## B1 yttrium monosulphide
PET-OMat-S (machine-learned potential) results
bulk modulus: 92 GPa
experiment: bulk modulus = 93 GPa

## Zn₆S₃Se₂Te [R3m, No. 160]
DFT-r2SCAN results
electron effective mass: 0.16 electron masses

## In2GaAlN4 [Amm2], +1% uniaxial strain along [100]
B3PW91 results
calculated band gap: 2.17 eV

## Ni₄CaSrF₁₂ [C2/m, No. 12], (001) in-plane biaxial strain of -1%
DFT-HSE06 results
volume: 13.4 Å³ per atom

## Nb₂PtS₆ [C2/m, No. 12], (001) in-plane biaxial strain of +1.2%
r2SCAN+D3(BJ) results
longest distance from Nb to its first shell of neighbours: 2.603 Å
strain normal to the (001) plane: -0.314 %

## K2BaIrO4 [I-4m2], +1% biaxial strain in the (001) plane
DFT-HSE06 results
calculated band gap: 2.37 eV

## MoTaSnS6 [Cm]
r2SCAN+SOC results
remark: doubtful: it includes the strain energy of another functional's geometry
formation energy: -0.80 eV per atom

## WNbTe₄, 2D slab, uniaxial ΔL/L_0 = +2% along the in-plane direction orthogonal to a shortest lattice vector
DFT-r2SCAN results
work function: 5.06 eV

## Pd₂LaCaAs₂ [P3̄m1, No. 164]
DFT-PBEsol results
volume: 21.2 Å³ per atom

## TaZrScO₆ [P4₂nm, No. 102], under an applied pressure of 5 GPa
DFT-HSE06 results
calculated band gap: 4.67 eV

## MoNb₂TaC₄ [P1̄, No. 2], P1̄ site ordering
PET-MAD-S 1.6 (machine-learned potential) results
shear modulus (Hill average): 141.9 GPa
Young's modulus (Hill average): 360.6 GPa
highest zone-centre vibration of the computed cell: 662.7 cm⁻¹
Poisson's ratio (Hill average): 0.270
longitudinal speed of sound in a polycrystal: 6.858 km/s
transverse speed of sound in a polycrystal: 3.849 km/s

## Ta4Nb7 [P-1], at 6 GPa
DFT-r2SCAN results
lattice constant a: 2.840 Å
lattice constant b: 7.116 Å
lattice constant c: 9.670 Å
density: 11.86 g/cm³
mean distance to the nearest neighbour: 2.810 Å
shortest distance from Ta to its first shell of neighbours: 2.812 Å

## SnHgS [P3m1, No. 156]
TASK results
calculated smallest direct gap: 1.594 eV

## Ca4Zr3O10 [I4/mmm]
DFT-r2SCAN results
onset of strong absorption (10 per μm): 4.820 eV
reflectance at 589 nm: 12.17 %
refractive index at 589 nm: 2.071
extinction coefficient at 589 nm: 0.000
refractive index at 193 nm: 2.338
extinction coefficient at 193 nm: 1.528

## cubic boron monophosphide
DFT-r2SCAN results
electron effective mass: 0.30 electron masses
experiment: electron mass = 0.67 m_e (zincblende, 300 K)

## CrTi₃Ge₄ [R3̄m, No. 166]
DFT-r2SCAN results
density of states within about 0.2 eV of the Fermi level: 0.388 states/eV per atom
spin polarisation near the Fermi level: 12.06 %
largest spin moment on one atom: 2.864 μB

## Sr₂Cs₂AsSb [P4mm, No. 99]
SevenNet-0 (machine-learned potential) results
remark: doubtful: it relaxed to a cell whose proportions differ from the given one's by over 8%
formation energy: -0.76 eV per atom

## Al₃GaZn₂O₈ [Cm, No. 8]
DFT-PBEsol results
electron effective mass: 0.30 electron masses

## NbCo [Pm3̄m, No. 221], in the CoV lattice
DFT-r2SCAN results
density of states within about 0.2 eV of the Fermi level: 0.427 states/eV per atom
mean Fermi velocity: 6.290 10⁵ m/s
spin polarisation near the Fermi level: 32.12 %
largest spin moment on one atom: 1.495 μB

## orthorhombic PdTi martensite
DFT-HSE06 results
density of states within about 0.2 eV of the Fermi level: 0.782 states/eV per atom
mean Fermi velocity: 3.858 10⁵ m/s

## Pt₂TiTa [P4/mmm, No. 123]
LAK results
density of states within about 0.2 eV of the Fermi level: 1.016 states/eV per atom
mean Fermi velocity: 4.419 10⁵ m/s

## SnSc₃O [Pm3̄m, No. 221]
DFT-r2SCAN results
volume: 17.4 Å³ per atom

## CuIrHf [Cmcm, No. 63]
DFT-PBEsol results
lowest optical phonon at the zone centre (negative if imaginary): 85.21 cm⁻¹

## ZrNbGaC [P-6m2]
HSEsol results
density of states within about 0.2 eV of the Fermi level: 0.261 states/eV per atom

## GaZr₃C [Cmcm, No. 63]
MACE-MPA-0 (machine-learned potential) results
lowest optical phonon at the zone centre (negative if imaginary): 96.03 cm⁻¹

## AgNi₄Pd [F4̄3m, No. 216], in the PdCu₄Ag lattice
TPSS results
magnetic moment: 0.37 μB per atom

## NiPdSi [P4/nmm]
MS-PBEl results
volume: 12.5 Å³ per atom

## Ca3WO6 [P21/c]
DFT-r2SCAN results
lattice constant a: 5.545 Å
lattice constant b: 5.834 Å
lattice constant c: 9.719 Å
density: 5.127 g/cm³
mean distance to the nearest neighbour: 2.045 Å
β of the conventional cell: 124.5 °
experiment: a = 5.54, b = 5.79 Å (powder XRD, on the paper's own axes)

## PtNiLa₂O₆ [C2/m, No. 12], FM configuration
LDA+U results
largest spin moment on one atom: 1.663 μB

## RhNaF₆ [R3̄, No. 148], biaxially strained by +1% in the (0001) plane, cell otherwise fixed
DFT-r2SCAN results
mean distance to the nearest neighbour: 1.922 Å
shortest distance from Na to its first shell of neighbours: 2.272 Å
longest distance from Na to its first shell of neighbours: 2.272 Å

## NiO₂F [C222₁, No. 20]
PET-OMat-S (machine-learned potential) results
bulk modulus: 66 GPa

## Bi₂CuNaO₂Se₂ [P4̄m2, No. 115]
DFT-HSE06 results
density: 7.803 g/cm³
mean distance to the nearest neighbour: 2.496 Å
lattice constant a: 4.003 Å
lattice constant c: 9.223 Å
mean distance from the Na site to its 8 nearest neighbours: 2.742 Å